Within r²SCAN, AgCd2InS4 (I-42m) (at 1.5 GPa) (remark: without LO-TO splitting) is found to have a maximum zone-center phonon frequency (no LO-TO splitting) of 322 cm⁻¹.
MoSi2-type Ti<sub>2</sub>Pd (-0.75% uniaxial strain along [100]) was studied in r²SCAN, where its atomic volume equals 16 Å3/atom. Experimentally, unstrained Ti2Pd (I4/mmm) has a volume of 16.00 Å³/atom (diffraction).
Within GGA-PBEsol, rhombohedral Sc<sub>2</sub>SbTe (R-3m, no. 166) is found to have a K<sub>0</sub> of 70 GPa.
Within optB88-vdW+U, tetragonal HfZrN<sub>2</sub>O (I4mm, no. 107) (remark: doubtful) is found to have a hole eff. mass (directional harmonic avg.) of 0.603 mₑ.
tetragonal ordered Al<sub>0.5</sub>In<sub>0.5</sub>O (I4mm, no. 107) (-1% uniaxial strain along [110]) was studied in r²SCAN, where its energy difference ΔE with respect to the unstrained lattice equals 1.332 meV/atom and its stress along the uniaxial loading direction (positive for tension) equals -2.859 GPa.
Within r²SCAN, monoclinic Gd<sub>3</sub>GaO<sub>6</sub> (Cm, no. 8) (remark: doubtful) is found to have a hole eff. mass (directional harmonic avg.) of 1.456 mₑ.
Na2ScO6I (R-3) was studied in r²SCAN, where its m<sub>e</sub>* equals 0.70 mₑ.
Within r²SCAN, orthorhombic NbW<sub>3</sub> (Immm, no. 71) is found to have a near-Fermi-level density of states (DOS, window half-width ≈ 0.2 eV) of 0.373 states/eV per atom, a polycrystalline shear modulus in the Voigt-Reuss-Hill approximation of 124.8 GPa, a Hill-averaged Young's modulus of 326.2 GPa, an E − E(Fm-3m) of 9.19 meV/atom, a Poisson's ratio from the Hill-averaged bulk and shear moduli of 0.307 and a longitudinal sound velocity v<sub>l</sub> (polycrystalline) of 5.236 km/s.